Simulation summary

TaWN2 (Pmm2) | MACE-MPA-0 (machine-learned potential) | average volume per atom 10.3 Å³ per atom
BiScO3 (R3m) | r2SCAN meta-GGA | average volume per atom 14.8 Å³ per atom [lab value: BiScO3 (C2): volume = 13.73 Å³/atom (diffraction)]
Sr2ZrGeO6 (Fm-3m, cubic) | PBEsol+U | average volume per atom 12.4 Å³ per atom
HfZr2S3Se3 (P3m1, trigonal) | rev-vdW-DF2 | average volume per atom 23.6 Å³ per atom
Ca5Ni2Ag (I4/mcm, tetragonal) | DFT (PBE) | average volume per atom 26.5 Å³ per atom
Co3Fe (C2/m, monoclinic), +2.4% equibiaxial strain in (001) | DFT (PBEsol) | average volume per atom 10.8 Å³ per atom
WC-type TaN | DFT (PBE) | average volume per atom 10.9 Å³ per atom [lab value: volume = 10.78 Å³/atom (diffraction)]
Fe3Sb (Pm-3m, cubic) | SevenNet-l3i5 (machine-learned potential) | average volume per atom 13.6 Å³ per atom
rock salt LaAs | DFT (PBE) | average volume per atom 29.7 Å³ per atom [lab value: volume = 29.09 Å³/atom (diffraction)]
W4Ti3 (I4mm, tetragonal) | DFT (PBEsol) | average volume per atom 16.1 Å³ per atom
LiNi2Sn (Fm-3m, cubic), -1% equibiaxial strain in (110) | DFT (PBE) | average volume per atom 13.4 Å³ per atom [lab value: unstrained LiNi2Sn (Fm-3m): volume = 13.25 Å³/atom (diffraction)]
TiAg (P4/nmm, tetragonal) | DFT-LDA | average volume per atom 15.9 Å³ per atom [lab value: TiAg (P4/mmm): volume = 17.17 Å³/atom (diffraction)]
monoclinic NbTe2, at 3 gigapascals | PBE+D3(BJ) | average volume per atom 23.8 Å³ per atom [lab value: NbTe2 (C2/m) at ambient pressure: volume = 26.20 Å³/atom (diffraction)]
FeCu3Co4Mn4Ni4 (I4mm, tetragonal), at 10 gigapascals | PET-OMat-S (machine-learned potential) | average volume per atom 11.0 Å³ per atom
Ti4AgCu3 (Amm2, orthorhombic), +1% equibiaxial strain in (001) | DFT (PBE) | average volume per atom 15.3 Å³ per atom
Be2InN2Cl (P-6m2, hexagonal) | MS2 | average volume per atom 11.1 Å³ per atom
In2S3 (R-3m) | DFT-LDA | average volume per atom 21.2 Å³ per atom [lab value: In2S3 (R-3c): volume = 21.83 Å³/atom (diffraction)]
Pb3Hf2TiO9 (P4/mmm, tetragonal), at 12 gigapascals | MACE-MPA-0 (machine-learned potential) | average volume per atom 13.0 Å³ per atom
ordered BaS0.5Te0.5 (R-3m, rhombohedral), +0.75% equibiaxial strain in (0001) | PBEsol+D3 | average volume per atom 36.2 Å³ per atom
HfZr2Se6 (Immm, orthorhombic) | DFT (PBEsol) | average volume per atom 22.5 Å³ per atom
La2ZnSnO6 (P4/mmm, tetragonal) | MACE-MPA-0+D3(BJ) (machine-learned potential) | average volume per atom 13.0 Å³ per atom
Ba2MnFeO6 (P4/mmm, tetragonal) | DFT (PBEsol) | average volume per atom 11.9 Å³ per atom
β-NiZn (Pm-3m) | DFT (PBEsol) | average volume per atom 11.5 Å³ per atom [lab value: volume = 12.30 Å³/atom (diffraction)]
Ti2Ga (P6_3/mmc, hexagonal) | PET-MAD-S 1.6 (machine-learned potential) | average volume per atom 16.0 Å³ per atom [lab value: volume = 16.15 Å³/atom (diffraction)]